SevenNet-0+D3(BJ) (machine-learned potential) gives MgZnF4 [P-421m] (+2% biaxial strain in the (001) plane) an E(ε) − E(0) of 4.174 meV per atom and a mean in-plane normal stress in the tension-positive convention of 2.818 GPa. GGA-PBE gives β-Ga₂Se₃ [#9] a unit-cell edge length a of 6.810 Å, a lattice constant b of 11.98 Å, a c lattice constant of 6.774 Å, a theoretical density of 4.773 g/cm³, a mean nearest-neighbour distance of 2.425 Å and a conventional unit cell angle β of 108.6 deg. Experimentally, it has a = 6.66 Å (diffraction structure determination, on the paper's own axes). GGA-PBEsol gives Li2TaNbO6 [R-3] (-2% uniaxial strain along [1-100]) a calculated electronic band gap of 2.83 eV. PET-OMat-S (machine-learned potential) predicts that Au₂AgBi [#187] (remark: without LO-TO splitting) has a maximum zone-center phonon frequency (no LO-TO splitting) of 153 1/cm. GGA-PBEsol predicts that Ge₂SiC [#115] (+2% biaxial strain in the (100) plane, other dimensions held) has a calculated electronic band gap of 0.00 eV. GGA-PBEsol gives PtAg₃ [#221] (remark: doubtful) an isotropic Poisson ratio (VRH) of 0.378 and a longitudinal acoustic velocity (polycrystalline average) of 3.937 km/s. MS2 predicts that PbMgSSe [#187] has a calculated Eg^dir of 1.811 eV. GGA-PBEsol gives GeNiSi [F-43m] (-1% biaxial strain in the (001) plane) a theoretical density of 6.273 g/cm³, a mean nearest-neighbour distance of 2.393 Å, a shortest bond length from Ge to its first coordination sphere of 2.393 Å, a maximum first-shell bond length around germanium of 2.393 Å and an out-of-plane strain ε⊥ for the (001) orientation of 1.353 %. MEAM (force field) predicts that FeCo2 [C2/m] (-1.5% uniaxial strain along [001]) has an atomic volume of 11.3 Å^3/atom. GGA-PBEsol predicts that ZrSi₂C₃ [#186] (remark: doubtful: it includes the strain energy of another functional's geometry) has a formation energy per atom of -0.03 eV per atom. r²SCAN predicts that Ba2SrTi3O9 [Pm] (-1.2% biaxial strain in the (001) plane) has an electron effective mass of 0.65 m₀. GGA-PBE predicts that Sc2Pt3Si2 [Pbam] (+0.75% biaxial strain in the (010) plane) has a unit-cell edge length a of 6.463 Å, a lattice constant b of 8.697 Å, a c lattice constant of 4.098 Å, a theoretical density of 10.54 g/cm³, a mean nearest-neighbour distance of 2.545 Å and a shortest bond length from Pt to its first coordination sphere of 2.413 Å. Experimentally, Sc2Pt3Si2 (Pbam) has a = 6.349, b = 8.68, c = 4.032 Å (298 K, diffraction, on the paper's own axes). GGA-PBEsol gives ordered InP₀.₂₅As₀.₇₅ [#215] (+1.6% uniaxial strain along [111]) an atomic volume of 27.8 Å^3/atom. HSE06@PBE predicts that a sheet of GaTe (+1% uniaxial strain in its plane, at right angles to a shortest lattice vector) has a calculated Eg^dir of 2.123 eV. GGA-PBEsol gives CaYb [#59] (-1.5% uniaxial strain along [100]) a unit-cell edge length a of 3.736 Å, a lattice constant b of 5.469 Å, a c lattice constant of 15.14 Å, a theoretical density of 4.576 g/cm³, a mean nearest-neighbour distance of 3.736 Å and a shortest bond length from Ca to its first coordination sphere of 3.736 Å. PBE+D3 gives InAlAsSb [#156] (remark: doubtful: the gap is so narrow that the bands may be crossed or inverted) a calculated Eg^dir of 0.022 eV. r²SCAN gives NaBiTi₂O₆ [#99] a Hill shear modulus of 34.31 GPa, a VRH Young's modulus of 89.08 GPa, an E − E(R3) of 1.26 meV per atom and an isotropic Poisson ratio (VRH) of 0.298. GGA-PBE predicts that wurtzite BeS (at 20 GPa) has a lowest Γ-point phonon frequency excluding acoustic modes (imaginary reported as negative) of 149.7 1/cm and an average high-frequency dielectric constant of 5.593. GGA-PBEsol gives a sheet of PbSeO₃ (+1.5% biaxial strain in its plane) a valence band maximum below the vacuum level of 5.99 eV. LDA predicts that CdAu₃ [#221] (remark: doubtful) has an electronic DOS in a window of about ±0.2 eV centered on the Fermi energy of 0.307 states/eV per atom and a mean Fermi velocity ⟨vF⟩ of 10.93 10⁵ m/s. GGA-PBE gives LiPdIn₂ [#225] an atomic volume of 18.3 Å^3/atom. GGA-PBEsol predicts that rock-salt HfC [Fm-3m] (+0.5% uniaxial strain along [001]) has a theoretical density of 12.82 g/cm³, a mean nearest-neighbour distance of 2.306 Å, a shortest bond length from Hf to its first coordination sphere of 2.306 Å, a maximum first-shell bond length around hafnium of 2.320 Å and a mean transverse strain ε_trans of -0.081 %. Experimentally, unstrained HfC (Fm-3m) has a density of 12.6 g/cm³ (298 K). HSEsol predicts that GaAl₄PAs₄ [#160] has a calculated Eg^dir of 2.023 eV. PBE+rVV10L gives In₂AuSb₃ [#44] a calculated electronic band gap of 0.00 eV.